crystal; space group; case; theory; result; measured
FePt; C2/m; -; PBEsol; "lattice parameter a 8.879 Å; b-axis length 2.708 Å; length of lattice vector c 4.608 Å; theoretical density 15.40 g cm⁻³; average nearest-neighbor distance 2.599 Å; β (conventional cell) 102.4 deg"; FePt (P4/mmm): density 15.5 g/cm³ (equiatomic permanent-magnet alloy)
Fe₅Si₃; P6₃/mcm; substitutional vanadium on the Fe site (8-fold site), 1 in 20; PBEsol; "lattice parameter a 6.640 Å; length of lattice vector c 4.636 Å; average bond length at the dopant site (8 nearest neighbors) 2.384 Å; change in cell volume per atom 1.189 %"; -
SnAu₂Gd₂; P4/mbm; -; PBEsol; "lattice parameter a 7.865 Å; length of lattice vector c 3.764 Å; theoretical density 11.80 g cm⁻³; average nearest-neighbor distance 2.915 Å; shortest interatomic distance 2.809 Å"; -
Hf2TiN; Immm; -; r2SCAN; "lattice parameter a 3.267 Å; b-axis length 4.088 Å; length of lattice vector c 9.720 Å; theoretical density 10.72 g cm⁻³; average nearest-neighbor distance 2.135 Å; shortest interatomic distance 2.044 Å"; -
AlY₂; Pnma; -; r2SCAN; "lattice parameter a 6.624 Å; b-axis length 5.108 Å; length of lattice vector c 9.481 Å; theoretical density 4.240 g cm⁻³; average nearest-neighbor distance 3.096 Å; shortest interatomic distance 3.065 Å"; a = 6.642, b = 5.084, c = 9.469 Å (on the paper's own axes), density 4.344 g/cm³ (X-ray density)
MgAgSb; I-4c2; Te substituting for Sb, 1 in 8; PBEsol; "lattice parameter a 9.167 Å; length of lattice vector c 12.66 Å; average bond length at the dopant site (9 nearest neighbors) 3.107 Å; change in cell volume per atom 1.250 %"; -
MoTa₅; C2/m; -; r2SCAN; "lattice parameter a 10.37 Å; b-axis length 3.252 Å; length of lattice vector c 6.595 Å; theoretical density 15.74 g cm⁻³; average nearest-neighbor distance 2.789 Å; β (conventional cell) 108.4 deg"; -
CdBaS₂; Pnma; -; PBEsol; "lattice parameter a 7.171 Å; b-axis length 4.156 Å; length of lattice vector c 13.77 Å"; a = 7.278, b = 4.167, c = 13.919 Å (diffraction, on the paper's own axes)
Al₃NPAs; P1; substitutional C on the P site (CP) (site 2 of 2), 1 in 8; r2SCAN; "lattice parameter a 3.565 Å; b-axis length 5.914 Å; length of lattice vector c 9.738 Å; average bond length at the dopant site (4 nearest neighbors) 1.980 Å; change in cell volume per atom -2.714 %"; -
NbOBr₂; -; freestanding sheet; HSE06; "lattice parameter a 3.895 Å; b-axis length 7.016 Å; vertical distance between the top and bottom atoms 4.176 Å"; -
Au₃Ni; C2/m; substitutional Zn on the Ni site (ZnNi), 1 in 8; PBEsol; "lattice parameter a 5.601 Å; b-axis length 5.597 Å; length of lattice vector c 8.386 Å; average bond length at the dopant site (12 nearest neighbors) 2.815 Å; change in cell volume per atom 0.613 %"; -
trirutile Ta₂ZnO₆; -; substitutional Ni on the Zn site (NiZn), 1 in 4; HSE06; "lattice parameter a 4.741 Å; length of lattice vector c 9.168 Å; average bond length at the dopant site (6 nearest neighbors) 2.098 Å; change in cell volume per atom -0.393 %"; -
1T-HfTe₂; -; substitutional Ni on the Hf site (NiHf), 1 in 9; r2SCAN+rVV10; "lattice parameter a 3.949 Å; length of lattice vector c 6.754 Å; average bond length at the dopant site (6 nearest neighbors) 2.684 Å; change in cell volume per atom -1.345 %"; -
TlKO₂; R-3m; -; r2SCAN; "lattice parameter a 3.449 Å; length of lattice vector c 18.30 Å"; a = 3.427 Å (CsCl2I type)
Ta₂O₅; Cmmm; substitutional S on the O site (SO) (site 3 of 3), 1 in 30; HSE06; "lattice parameter a 3.819 Å; b-axis length 13.21 Å; length of lattice vector c 3.824 Å; average bond length at the dopant site (2 nearest neighbors) 2.385 Å; change in cell volume per atom 0.366 %"; -
In₃Ni₂; P-3m1; substitutional Cr on the In site (CrIn) (11-fold site), 1 in 18; r2SCAN; "lattice parameter a 4.368 Å; length of lattice vector c 5.283 Å; average bond length at the dopant site (11 nearest neighbors) 2.838 Å; change in cell volume per atom -0.771 %"; -
K2LiInAs2; Cmce; -; HSE06; "lattice parameter a 12.89 Å; b-axis length 15.67 Å; length of lattice vector c 6.392 Å; theoretical density 3.599 g cm⁻³; average nearest-neighbor distance 2.947 Å; shortest interatomic distance 2.703 Å"; a = 12.853, b = 15.514, c = 6.392 Å (diffraction, on the paper's own axes)
La2PtPd3Al4; P-4m2; Ga substituting for Al (site 2 of 3), 1 in 16; r2SCAN; "lattice parameter a 4.393 Å; length of lattice vector c 10.19 Å; average bond length at the dopant site (4 nearest neighbors) 2.576 Å; change in cell volume per atom -0.037 %"; -
TiBaO₃; C222₁; substitutional Mo on the Ti site (MoTi) (site 1 of 2), 1 in 6; r2SCAN; "lattice parameter a 5.749 Å; b-axis length 9.959 Å; length of lattice vector c 13.99 Å; average bond length at the dopant site (6 nearest neighbors) 2.014 Å; change in cell volume per atom 0.274 %"; -
TiAl3; I4/mmm; Bi substituting for Ti (site 2 of 2), 25% Bi; r2SCAN; "lattice parameter a 3.896 Å; length of lattice vector c 36.72 Å; average bond length at the dopant site (12 nearest neighbors) 3.403 Å; change in cell volume per atom 11.70 %"; -
VMo₃S₄Te₄; Imm2; -; rVV10; "lattice parameter a 3.404 Å; b-axis length 26.77 Å; length of lattice vector c 5.855 Å"; -
ZnInNO; Pmc21; -; HSE06; "lattice parameter a 3.446 Å; b-axis length 5.829 Å; length of lattice vector c 5.462 Å; theoretical density 6.363 g cm⁻³; average nearest-neighbor distance 2.036 Å; shortest interatomic distance 1.989 Å"; -
KHSeO₃; P-1; -; HSE06; "lattice parameter a 5.158 Å; b-axis length 5.771 Å; length of lattice vector c 6.768 Å; theoretical density 3.091 g cm⁻³; average nearest-neighbor distance 1.626 Å; shortest interatomic distance 0.996 Å"; -
Y₄Ba₃O₉; R3; substitutional Au on the Y site (AuY) (site 4 of 4), 25% Au; PBEsol; lattice parameter a 5.988 Å; -